| Formula | Space group | Case | experimental value | Theory | Volume [A^3/atom] |
|---|---|---|---|---|---|
| CsIn(TeO3)BrCl | P21/c | - | - | r2SCAN meta-GGA | 25 |
| zinc-blende cobalt monoselenide | - | - | CoSe (P63/mmc): volume 15.12 Å³/atom (diffraction) | r2SCAN meta-GGA | 21 |
| Lu6SeS4 | C2/m | - | - | r2SCAN meta-GGA | 21 |
| Fe2AlSb3O12 | Cmmm | - | - | r²SCAN+U | 11 |
| InWO4 | C2/c | non-spin-polarized | - | r2SCAN meta-GGA | 13 |
| Ta3Sn | Cmcm | - | Ta3Sn (Pm-3n): volume 18.36 Å³/atom (diffraction) | DFT (PBEsol) | 19 |
| CaLa2C6 | P21/c | - | - | r2SCAN meta-GGA | 16 |
| ThW6S8 | R-3 | - | - | r2SCAN meta-GGA | 18 |